tungsten cobalt iridium silicide W₂CoIrSi₂ in No. 166
functional: DFT-PBEsol
electronic density of states near the Fermi level (within about 0.2 eV): 0.620 states/eV per atom

vanadium germanide V₅Ge in No. 189
functional: DFT (r2SCAN)
electronic density of states near the Fermi level (within about 0.2 eV): 1.061 states/eV per atom

intermetallic FeCo₄In₅ in No. 123
functional: DFT-PBEsol
electronic density of states near the Fermi level (within about 0.2 eV): 0.835 states/eV per atom
spin polarization near the Fermi level: -12.35 %
maximum atom-resolved spin moment: 2.231 μ_B

Hf3Zr3PdSb2 in P-62m, +4.5% biaxial strain in the (0001) plane
functional: OFR2
electronic density of states near the Fermi level (within about 0.2 eV): 0.551 states/eV per atom
strain energy: 57.87 meV per atom
half-trace of the in-plane stress tensor (compression negative): 9.396 GPa

tin telluride Sn₂Te₃ in No. 166, +3% equibiaxial strain in (0001), other strain components zero
functional: r²SCAN+rVV10
remark: doubtful: it relaxed to a cell whose proportions differ from the given one's by over 8%
electronic density of states near the Fermi level (within about 0.2 eV): 0.205 states/eV per atom
strain energy: 17.12 meV per atom
half-trace of the in-plane stress tensor (compression negative): 2.552 GPa

intermetallic GdAg₂In in No. 225, applied [110]–[001] shear of +4.5%
functional: DFT-PBEsol
electronic density of states near the Fermi level (within about 0.2 eV): 0.417 states/eV per atom
average Fermi velocity: 6.130 10⁵ m/s
spin polarization near the Fermi level: -23.55 %
maximum atom-resolved spin moment: 7.013 μ_B
strain energy: 5.727 meV per atom
shear stress σs: 1.954 GPa

hcp nickel, -3% equibiaxial strain in (101̄0), other strain components zero
functional: DFT (r2SCAN)
electronic density of states near the Fermi level (within about 0.2 eV): 1.695 states/eV per atom
average Fermi velocity: 2.315 10⁵ m/s
spin polarization near the Fermi level: -83.52 %
maximum atom-resolved spin moment: 0.723 μ_B
strain energy: 34.19 meV per atom
half-trace of the in-plane stress tensor (compression negative): -17.34 GPa
expt.: unstrained Ni (fcc, Fm-3m): ordered moment = 0.6 μB (for Ni, 0 K, neutron diffraction)

intermetallic InGa₂ in No. 139, +3% biaxial strain parallel to (001)
functional: LDA (VWN)
electronic density of states near the Fermi level (within about 0.2 eV): 0.427 states/eV per atom
average Fermi velocity: 12.98 10⁵ m/s

Ti₄SnSiC₂ in No. 187
functional: HISS
electronic density of states near the Fermi level (within about 0.2 eV): 0.307 states/eV per atom

SrInN in P4/nmm
functional: DFT (LDA)
electronic density of states near the Fermi level (within about 0.2 eV): 0.173 states/eV per atom

intermetallic MnPd₂In in No. 139
functional: DFT (LDA)
electronic density of states near the Fermi level (within about 0.2 eV): 0.404 states/eV per atom
average Fermi velocity: 4.638 10⁵ m/s
spin polarization near the Fermi level: -24.30 %
maximum atom-resolved spin moment: 3.515 μ_B
MAE (positive for easy axis): -0.215 meV per atom
magnetocrystalline anisotropy energy per unit volume (positive values favor an easy axis): -2.300 MJ/m³
expt.: MnPd2In (Fm-3m): ordered moment = 4.3 μB (powder, for Mn, neutron diffraction)

Nb₃Ir₃Ge₂Si in No. 189
functional: DFT (r2SCAN)
remark: doubtful: the average over energy may be far from the value at the Fermi level itself, and can even change the other way
electronic density of states near the Fermi level (within about 0.2 eV): 0.858 states/eV per atom

intermetallic WNi₅Al₄ in No. 123, -1.5% biaxial strain parallel to (001)
functional: DFT (r2SCAN)
electronic density of states near the Fermi level (within about 0.2 eV): 0.569 states/eV per atom
half-trace of the in-plane stress tensor (compression negative): -3.098 GPa

RuCu3Al5 in I-4m2
functional: DFT (LDA)
electronic density of states near the Fermi level (within about 0.2 eV): 0.462 states/eV per atom

Hf5Pb in Cmmm, on the lattice of Nb5Pb
functional: DFT (r2SCAN)
electronic density of states near the Fermi level (within about 0.2 eV): 1.161 states/eV per atom

Ir3NiCu2 in P4mm
functional: DFT (LDA)
electronic density of states near the Fermi level (within about 0.2 eV): 0.989 states/eV per atom

La₂Co₄GeSb₃ in No. 115
functional: DFT (r2SCAN)
electronic density of states near the Fermi level (within about 0.2 eV): 0.684 states/eV per atom
spin polarization near the Fermi level: -14.52 %
maximum atom-resolved spin moment: 1.178 μ_B

intermetallic DyPtPb in No. 216
functional: PBEsol+SOC
remark: not the ground state
electronic density of states near the Fermi level (within about 0.2 eV): 3.082 states/eV per atom
maximum atom-resolved spin moment: 4.626 μ_B
largest magnitude of the atomic orbital moment μL: 3.189 μ_B

intermetallic Mg₂TiPb in No. 123, at the lattice parameters of Mg₂TiHg
functional: DFT-PBEsol
electronic density of states near the Fermi level (within about 0.2 eV): 0.610 states/eV per atom
average Fermi velocity: 3.820 10⁵ m/s
Voigt–Reuss–Hill shear modulus: 54.30 GPa
E_Hill: 135.4 GPa
C11: 148.2 GPa
C12: 77.30 GPa

silver copper fluoride AgCuF₃ in No. 221
functional: DFT-PBEsol
electronic density of states near the Fermi level (within about 0.2 eV): 0.327 states/eV per atom

CuIn4 in Im-3m
functional: DFT-PBEsol
electronic density of states near the Fermi level (within about 0.2 eV): 0.390 states/eV per atom

scandium indium oxide Sc₃InO in No. 221
functional: WC
electronic density of states near the Fermi level (within about 0.2 eV): 0.675 states/eV per atom

InGa₃N₂As₂ in No. 35
functional: DFT (r2SCAN)
electronic density of states near the Fermi level (within about 0.2 eV): 0.119 states/eV per atom

Ta3Mo4 in R3m
functional: DFT-PBEsol
electronic density of states near the Fermi level (within about 0.2 eV): 0.514 states/eV per atom